## LuNaK₂F₆ (I4/m)
HSE results
V/N: 16.5 A^3/atom

## CaGe2Cl4 (P-3m1)
HSEsol results
V/N: 29.6 A^3/atom

## BiAuSrBa (P4/nmm)
r²SCAN results
V/N: 33.9 A^3/atom

## CaLi₂I₄ (Pmn2₁)
r2SCAN+rVV10 results
V/N: 35.7 A^3/atom

## CrAg₂O₄ (I-42d)
r2SCAN+U results
V/N: 14.2 A^3/atom
experimental value: CrAg2O4 (Pnma): volume = 13.99 Å³/atom (diffraction)

## NaCl-type BiGd
r2SCAN+rVV10 results
V/N: 31.9 A^3/atom

## NbCeO₄ (I4₁/a)
GGA-PBE results
V/N: 14.0 A^3/atom
experimental value: NbCeO4 (C2/c): volume = 13.52 Å³/atom (diffraction)

## GaZr (I4₁/amd)
GGA-PBE results
V/N: 19.4 A^3/atom
experimental value: volume = 19.20 Å³/atom (diffraction)

## RbLi2CuS2 (I4/mmm)
r2SCAN+rVV10 results
V/N: 21.4 A^3/atom

## CuNaS (P6₃/mmc)
HSEsol results
V/N: 17.4 A^3/atom

## Mn₂Rb₃As₂F (I4/mmm)
GGA-PBE results
V/N: 26.9 A^3/atom

## VMn₂LiO₆ (R3)
r2SCAN+rVV10 results
V/N: 9.5 A^3/atom